{"formula": "MgCd₂S₂Se", "sg": "P3m1", "xc": "HSE06@PBE", "calculated minimum direct band gap [eV]": 1.948}
{"formula": "RuSe₂ (ruthenium diselenide)", "sg": "Pnnm", "case": "-1.6% uniaxial strain along [010]", "xc": "GGA-PBEsol", "calculated minimum direct band gap [eV]": 1.147}
{"formula": "KBiO2", "sg": "R-3m", "xc": "HSE06@PBE", "calculated minimum direct band gap [eV]": 2.872}
{"formula": "θ-alumina", "case": "-3% biaxial strain in the (001) plane", "xc": "DFT-LDA", "calculated minimum direct band gap [eV]": 5.507, "observed": "unstrained Al2O3 (α, R-3c): band gap = 8.8 eV (300 K)"}
{"formula": "barium monoferrite (BaFe₂S₄)", "xc": "GGA-PBE", "calculated minimum direct band gap [eV]": 0.768}
{"formula": "LaLuO3", "sg": "P3m1", "case": "+3% biaxial strain in the (0001) plane", "xc": "WC", "calculated minimum direct band gap [eV]": 3.614, "observed": "unstrained LaLuO3 (perovskite, Pnma): optical gap = 5.6 eV"}
{"formula": "calcite calcium carbonate", "sg": "R3̄c", "xc": "HSE06@PBE", "calculated minimum direct band gap [eV]": 7.450}
{"formula": "BaCaZr₂O₆", "sg": "P4/mmm", "xc": "r2SCAN+D3(BJ)", "calculated minimum direct band gap [eV]": 4.129}
{"formula": "MgO (magnesium oxide)", "sg": "P4₂/mnm", "case": "+2% uniaxial strain along [001], other dimensions held", "xc": "PBE0@PBE", "calculated minimum direct band gap [eV]": 5.680, "observed": "unstrained MgO (Fm-3m): band gap = 7.8 eV (direct)"}
{"formula": "Hf₂ZrS₆", "sg": "R3̄", "case": "+2.25% biaxial strain in the (0001) plane, other dimensions held", "xc": "PBE0@PBE", "calculated minimum direct band gap [eV]": 3.256}
{"formula": "ScBN2", "sg": "P3m1", "xc": "GW (G0W0 from PBE)", "calculated minimum direct band gap [eV]": 3.198}
{"formula": "Pb₂STe", "sg": "P4/nmm", "case": "at 1.5 GPa", "xc": "GGA-PBEsol", "calculated minimum direct band gap [eV]": 0.211}
{"formula": "Na₂GeO₃ (sodium germanate)", "sg": "Cmc2₁", "xc": "r2SCAN+D3(BJ)", "calculated minimum direct band gap [eV]": 3.979}
{"formula": "Ga₄TeSeS₂", "sg": "P3m1", "case": "-3% biaxial strain in the (0001) plane, other dimensions held", "xc": "PBE0", "calculated minimum direct band gap [eV]": 1.755}
{"formula": "cubic double perovskite BYNO", "case": "-1% biaxial strain in the (111) plane", "xc": "HSE06@PBE", "calculated minimum direct band gap [eV]": 4.884, "observed": "unstrained Ba2YNbO6 (Fm-3m): band gap = 3.8 eV (powder, diffuse reflectance)"}
{"formula": "YTaO₄ (yttrium tantalate)", "sg": "P4̄m2", "xc": "HSE06@PBE", "calculated minimum direct band gap [eV]": 4.769, "observed": "YTaO4 (C2/c): optical gap = 5.0 eV (single crystal, absorption edge from Tauc plots of polarized transmittance)"}